First-principles data

[r2SCAN] SrPtAl2 (Cmcm): net magnetization = 0.00 μ_B/atom
[r²SCAN+rVV10] Hf2AsTe2 (R3m): sliding energy barrier = 1.40 meV Å⁻², interlayer sliding barrier (at the harder gap if there are two) = 1.40 meV Å⁻²
[NEVPT2] MgAs2O6 (C2/c): Ni²⁺ ³T_2 absorption band energy = 0.92 eV, Ni²⁺ ³A_2 → ³T_1(F) transition energy = 1.58 eV, ligand-field excitation energy to the ³T_1(P) state of nickel(II) = 3.21 eV
[HSE (32% exact exchange)] Sn in Al24Ga20B4N48 at −1% strain: mixing energy with respect to the strain-free binaries = 179 meV per cation
[r²SCAN+rVV10] Zr2MoTc (311) (Fm-3m): surface formation energy = 2.26 J m⁻²
[r2SCAN] RbGaH2 (Cmcm): net magnetization = 0.00 μ_B/atom
[r2SCAN] Li2OsO5 (R32): crystal density = 4.18 g/cm³, energy relative to competing phases = 51 meV/atom, E_coh = 4.63 eV per atom
[r2SCAN] Li2SnTeO6 (C2): V/N = 11.7 Å3/atom [lab value: Li2SnTeO6 (Pnn2): volume = 10.89 Å³/atom (diffraction)]
[PBEsol] Si: the Si(001) surface with 1 Al and 2 O added, structure 2e0b5e: total energy change from the initial state = 0.24 eV
[vdW-DF-cx] RhTeBr (R-3m): crystal density = 7.16 g/cm³, energy relative to competing phases = -12 meV/atom, DOS(EF) = 0.16 per eV per atom
[r2SCAN] Mg3As2 (P-4m2): net magnetization = 0.00 μ_B/atom
[r2SCAN] beta-PbO (Pbcm): r2SCAN high-frequency relative permittivity = 6.33
[r2SCAN] Mg2OsH6 (P-3m1): crystal density = 4.25 g/cm³, energy relative to competing phases = 125 meV/atom, E_coh = 3.12 eV per atom
[r2SCAN] PtZnSn (F-43m): E_f = -0.49 eV per atom
[r2SCAN] AcPt2Sn2 (112) (I4/mmm): surface formation energy = 0.82 J m⁻²
[r2SCAN] ScBe5 (P6/mmm): crystal density = 2.39 g/cm³, energy relative to competing phases = -36 meV/atom, E_coh = 4.05 eV per atom, DOS(EF) = 0.24 per eV per atom [lab value: density = 2.381 g/cm³ (X-ray density)]
[r²SCAN+U] Ba4Bi2Co4O13 (P1): net magnetization = 0.00 μ_B/atom
[r2SCAN] Ni2Sb (Pnma): net magnetization = 0.00 μ_B/atom
[r²SCAN+rVV10] TlCuBeSe2 (Cmme): net magnetization = 0.00 μ_B/atom
[r2SCAN] NbMoO2(PO4)2 (P4) (remark: the magnetic order is undecided): max. atomic moment = 0.41 μB, magnetisation μ0M = 0.07 T, lowest energy among non-FM spin configurations, referenced to FM = 0.0 meV per magnetic atom
[PBEsol, fully quasi-harmonic] pyrochlore La2Zr2O7: PBEsol orientation-averaged coefficient of linear thermal expansion α at room temperature in the full quasiharmonic approximation = 11.1 ppm/°C [lab value: linear thermal expansion coefficient = 9.1 10⁻⁶/K (pyrochlore, 303 to 1273 K)]
[r²SCAN, with faces that a learned potential relaxed and DFT didn't] CaTm2HfS6 (R3): formation energy of a 5 nm nanoparticle from MLIP-relaxed slabs (no DFT relaxation) = -2.038 eV per atom
[r²SCAN, against HSE06's band edges] Rh2O3 (R-3c), interstitial H: defect donor level below the conduction band edge = 0.33 eV, deepest defect transition level, from the nearer of the VBM and CBM = 0.33 eV
[RPBE] Co2PtCu (0001) (R-3m): RPBE-calculated adsorption energy E_ads for CH3 = 0.83 eV, C adsorption energy (RPBE) = 3.40 eV, RPBE-calculated ΔE_ads(C) − ΔE_ads(CH3) = 2.57 eV